GGA-PBEsol run on HfZrTi4N6 [C2/m], under uniaxial strain of +2.4% in the [001] direction finished: volume = 10.2 Å^3/atom
GGA-PBEsol run on KNi2In9 [P6/mmm], biaxially strained by -2% in the (11-20) plane finished: volume = 23.0 Å^3/atom [experimental value: unstrained KNi2In9 (P6/mmm): volume = 23.64 Å³/atom (293 K, diffraction)]
GGA-PBEsol run on HfV2TiSi4 [Pmm2], P = 10 GPa finished: volume = 13.3 Å^3/atom
PBE+U run on NaCrGe2O6 pyroxene finished: volume = 12.0 Å^3/atom [experimental value: volume = 11.41 Å³/atom (295 K, diffraction)]
GGA-PBEsol run on W4Mo3 [C2/m], under uniaxial strain of +1.5% in the [001] direction finished: volume = 15.7 Å^3/atom
PET-OMat-S+D3(BJ) (machine-learned potential) run on InGaAlSb3 [P3m1], -2.4% biaxial strain in the (0001) plane finished: volume = 29.9 Å^3/atom
GGA-PBEsol run on CaMgOS [R3m], P = 2.5 GPa finished: volume = 15.1 Å^3/atom
SevenNet-0 (machine-learned potential) run on SnWO5 [Pm], -0.75% biaxial strain in the (001) plane finished: volume = 14.1 Å^3/atom
EAM (force field) run on L12 Pd3Pt finished: volume = 14.6 Å^3/atom
revTPSS run on SnHfO4 [I41/a] finished: volume = 11.3 Å^3/atom
PBEsol+D3(BJ) run on ordered Ga0.5Al0.5P [P-4m2] finished: volume = 19.8 Å^3/atom
GGA-PBE run on Nd2Mn3FeSi4 [P-4m2] finished: volume = 16.3 Å^3/atom
PW91 run on CuSbF4 [Cmmm], P = 4 GPa finished: volume = 14.4 Å^3/atom
GGA-PBEsol run on SiO2 [Fd-3m], at 1.5 GPa finished: volume = 17.0 Å^3/atom [experimental value: SiO2 (Fd-3m) at ambient pressure: volume = 15.04 Å³/atom (diffraction)]
GGA-PBE run on La7Rh3 [P63mc] finished: volume = 29.6 Å^3/atom
SevenNet-l3i5 (machine-learned potential) run on Ga2Al2AsP3 [Fmm2] finished: volume = 21.4 Å^3/atom